First-principles data

Zr2S3Te (P3m1) was studied in DFT (LDA), where its electronic density of states near the Fermi level (within about 0.2 eV) equals 0.434 states/eV per atom.
A 2D sheet of Mo3VSeTe7 was studied in PBE+D3(BJ), where its formation energy equals -0.22 eV atom⁻¹.
rhombohedral Ru2BiTiO6 (R3) was studied in PET-OMat-S (machine-learned potential) (remark: without LO-TO splitting), where its highest phonon wavenumber at q = 0 (without LO–TO splitting) equals 571 cm-1.
Within r2SCAN+rVV10, rock-salt titanium nitride (Fm-3m) (at 12 gigapascals) is found to have a volume of 9.1 Å³ per atom. Measurements on TiN (Fm-3m) at ambient pressure find a volume of 9.49 Å³/atom (diffraction).
trigonal In6P5As (P3m1) was studied in DFT-PBE, where its a equals 4.231 Å, its c-axis lattice parameter equals 20.85 Å, its mass per unit volume equals 4.719 g/cm³ and its mean nearest-neighbor separation equals 2.590 Å.
rhombohedral Ni4Pt (R-3m) (under biaxial strain of +2% in the (0001) plane) was studied in rVV10, where its total magnetic moment per atom equals 0.60 μ_B/atom.
tetragonal CuCdO2 (P4/mmm) was studied in DFT-PBEsol, where its volume equals 11.3 Å³ per atom.
trigonal PtOTe (P3m1) was studied in DFT-PBE (remark: doubtful), where its electronic density of states near the Fermi level (within about 0.2 eV) equals 0.111 states/eV per atom.
Within DFT-PBE, orthorhombic W2Ta (Fmmm) (biaxially strained by +1.5% in the (001) plane, cell otherwise fixed) is found to have a lowest q = 0 optical phonon frequency ν_opt (minus sign if imaginary) of 114.7 cm-1.
Within MACE-MPA-0 (machine-learned potential), trigonal Y2SbTe2S (P-3m1) is found to have an elastic constant C11 of 63.85 GPa, an elastic constant C12 of 41.90 GPa, an elastic constant C13 of 30.16 GPa, an elastic constant C33 of 46.25 GPa and an elastic constant C44 of -76.36 GPa.
Within PBE+D3(BJ), Mo2S3Se (P21/m) (+0.5% uniaxial strain along [010]) is found to have a hole conductivity effective mass (directional harmonic mean) of 0.785 m0, an E_strained − E_unstrained of 0.230 meV per atom and an axial stress under uniaxial loading (tensile positive) of 1.001 GPa.
Within DFT-r2SCAN, monoclinic Si8C5Ge3 (Cm) (uniaxial strain ∥ [001]: +1.2%) is found to have an a of 22.87 Å, a unit-cell edge length b of 3.310 Å, a c-axis lattice parameter of 6.024 Å, a mass per unit volume of 3.787 g/cm³, a mean nearest-neighbor separation of 1.990 Å and a shortest Ge–neighbor distance in the first coordination shell of 2.253 Å.